Computed values

* BiVO₄ (bismuth vanadate) (space group No. 5): DFT-PBEsol volume 15 Å^3/atom; vs expt.: BiVO4 (Pbcn): volume 13.44 Å³/atom (diffraction)
* Hf₄CN₃ (space group No. 123): DFT (LDA) volume 11 Å^3/atom
* cubic antiperovskite Ca₃GeO (space group No. 221), at 4 GPa: SOGGA11 volume 21 Å^3/atom; vs expt.: Ca3GeO (Pm-3m) at ambient pressure: volume 21.14 Å³/atom (diffraction)
* ordered TiS₁.₇₅Te₀.₂₅ (space group No. 160): DFT (r2SCAN) volume 21 Å^3/atom
* Ti2AlN (space group P63/mmc), -0.5% biaxial strain in the (0001) plane: DFT (r2SCAN) volume 13 Å^3/atom
* Co₂RhTi₃ (space group No. 123): MACE-MPA-0 (machine-learned potential) volume 14 Å^3/atom
* AgAlS₂ (silver aluminum sulfide) (space group No. 166), biaxial ε_∥ = +1%, (0001) plane: PET-OMat-S (machine-learned potential) volume 20 Å^3/atom; vs expt.: unstrained AgAlS2 (P3m1): volume 18.14 Å³/atom (diffraction)
* CSi₅ (space group No. 12): optB88-vdW volume 17 Å^3/atom
* ZnCu₂CdO₄ (space group No. 111): MS-B86bl volume 12 Å^3/atom
* Ni₃Ag₂Co₃ (space group No. 156): PET-OMat-S (machine-learned potential) volume 13 Å^3/atom
* SnMgP₂O₈ (space group No. 12), biaxial ε_∥ = -0.5%, (100) plane: DFT-PBEsol volume 11 Å^3/atom
* In₂Pd (space group No. 225): DFT-PBEsol volume 21 Å^3/atom